Computed values

Crystal, Symmetry, Method, Remark, Result, measured
cubic Fe₂Ca₃Si₃O₁₂, "Ia3̄d, cubic", r²SCAN, -, cohesive energy 6.05 eV per atom, -
CrBr3, R-3, revPBE, it relaxed far from the starting structure; without LO-TO splitting, highest zone-center phonon frequency 283 cm-1, "highest zone-centre phonon = 278 cm⁻¹ (rhombohedral BiI3 type, single crystal, Raman spectroscopy)"
orthorhombic MnBaF₄, "Cmc2₁, orthorhombic", optB86b-vdW, -, formation energy -3.25 eV/atom, -
tetragonal Ti₂Na₂As₂O, "I4/mmm, tetragonal", revPBE+D3, -, volume 17.0 Å³/atom, -
tetragonal NiMn, "P4/mmm, tetragonal", "MACE-MPA-0 (a learned potential that was trained on PBE), at its own relaxed structure and not DFT's", in space group Pm-3m, formation energy -0.03 eV/atom, -
orthorhombic GeS, -, GGA-PBE, -, volume 22.1 Å³/atom, volume = 20.48 Å³/atom (diffraction)
C40 NbSi2, P6222, BEEF-vdW, -, formation energy -0.54 eV/atom, "formation enthalpy = -138.1 kJ/mol (hexagonal, 298 K)"
dioptase (CuSiO₃·H₂O), -, HSEsol, -, calculated band gap 4.24 eV, "band gap = 3.8 eV (rhombohedral dioptase, hexahydrate, powder, 300 K, UV-VIS reflectance)"
Heusler Ni2HfAl, Fm-3m, r²SCAN, -, lattice constant a 6.034 Å, a = 6.08 Å
tetragonal V₅Ge₃, "I4/mcm, tetragonal", rev-vdW-DF2, -, net magnetic moment 0.00 μB/atom, -
orthorhombic Nb₃KO₈, "Cmcm, orthorhombic", HSEsol, -, formation energy -2.76 eV/atom, -
orthorhombic WTe₂, -, r²SCAN+D3, -, spin moment of W 0.00 μB, -